Simulation summary

Crystal  Symmetry  System  Theory  Remark  Calculated bandgap energy [eV]  measured
LaCuGa2  R-3m  -  DFT-HSE06  -  0.0  -
TiMoPtAl3  Amm2  -  DFT-HSE06  -  0.0  -
CaB2S4  Cccm  -  DD-RSH-CAM  -  3.9  -
In6WO12  R-3  -  DFT-HSE06  -  3.7  -
Cd3ZnO4  P-43m  -0.5% biaxial strain in the (110) plane  DFT-HSE06  -  1.2  unstrained Cd3ZnO4 (alloy, Fm-3m): optical gap = 2.8 eV
HfPtSi  F-43m  at 2.5 GPa  RS-DDH  -  1.6  -
Sr2TlInCl2Br4  Pm  -  evGW@r2SCAN  -  5.4  -
V6InSb  Pm-3  -  optB86b-vdW  -  0.0  -
AgInGeTeS3  P1  -  LC-ωPBE  -  7.0  -
ordered Cd0.8Mg0.2Se0.2Te0.8  I-4m2  -  r2SCAN+rVV10+SOC  -  1.1  -
ordered Hf0.5Zr2Ti0.5Sn  C2/m  -  GAM  -  0.0  -
Mg3Pt2CuGa3  P-62m  -  DFT-PBEsol  -  0.0  -
Sb2O3 (antimony trioxide)  P21/c  -  GW (G₀W₀@HSE06)  -  3.7  Sb2O3 (senarmontite, Fd-3m): band gap = 4.2 eV
K2TlPO4  Imm2  -  GW (G₀W₀@r2SCAN)  -  5.9  -
PtPdZn  I4mm  -  DFT-HSE06  -  0.0  -
Sn7Se2Te5  C2/m  -  DFT-HSE06  -  0.0  -
AgPSnS4  Imma  -  HISS+SOC  -  0.9  -
Mg2TiO4 (magnesium orthotitanate)  Pbam  -  SCAN0  -  5.3  -
CuIn  P6/mmm  -  HSEsol  -  0.0  -
Ni2CuGa  P4/mmm  +2.25% shear strain between [110] and [001]  WC  -  0.0  -
ScTiRh4Ge4  Cmmm  -  r2SCAN+SOC  -  0.0  -
SrNiCuGa  R3m  -  BEEF-vdW  -  0.0  -
rhombohedral cadmium metastannate  -  -  AK13  -  2.4  band gap = 3.07 eV (ilmenite)
VHf2S3Se3  P3m1  -  DFT-HSE06  doubtful  0.6  -
Zn6S5Se  R3m  -  DFT-r2SCAN  -  2.2  -
InAl2Se3  C2/m  on the lattice of InAl2Te3  rVV10  -  0.7  -
Rb2AgBi  Cmcm  -  DD-PBE0  -  1.3  -
TeP2O6F2  P-3  -0.5% biaxial strain in the (0001) plane  rVV10  -  3.7  -
Hg2Zn3S2Te3  R3m  +1.5% shear strain between [1-100] and [11-20]  DFT-r2SCAN  -  0.0  -
Zr2PdSb3  P-4m2  +3% biaxial strain in the (001) plane  DFT-HSE06  -  0.0  -
Mg2OS  Pmmn  +0.8% biaxial strain in the (001) plane  DFT-HSE06  -  4.4  -
MgCd2Se3  P63mc  -  BLYP+SOC  -  0.9  -